niobium(IV) oxide (NbO2) (P63/mmc) by SevenNet-l3i5 (machine-learned potential) (remark: doubtful: it includes the strain energy of another functional's geometry) → enthalpy of formation -2.12 eV per atom [measured: Nb2O4 (I41/a): formation enthalpy -387.8 kcal/mol (298 K)]
InSbSeTe2 (R3m) by PET-OMAD-S+D3(BJ) (machine-learned potential) (remark: without LO-TO splitting) → highest-frequency Γ mode without LO–TO splitting 177 cm⁻¹
L12 Ag3Au (Pm-3m), Zn_Au defect, substitution level 1/8 by MACE-MPA-0 (machine-learned potential) → substitution energy E_sub 0.08 eV
zinc-blende mercury(II) sulfide, Te_S defect, substitution level 1/16 by LAK (remark: doubtful: it includes the strain energy of another functional's geometry) → substitution energy E_sub 0.28 eV
HfZrO4 (P21/m), (010) surface, 7.1 Å film by PBEsol → average distance from each atom to its closest neighbor 2.006 Å, extent of the slab's atomic coordinates along the surface normal 5.660 Å, closest atom–atom distance 1.986 Å
Pb4AuCo (I422) by PBEsol → calculated energy gap 0.00 eV
Zr2HfN3 (P21/m) by MACE-MPA-0 (machine-learned potential) → enthalpy of formation -1.78 eV per atom
wurtzite cadmium(II) selenide by PET-OMat-S (machine-learned potential) → mean atomic volume 29.9 Å³/atom [measured: volume 28.05 Å³/atom (diffraction)]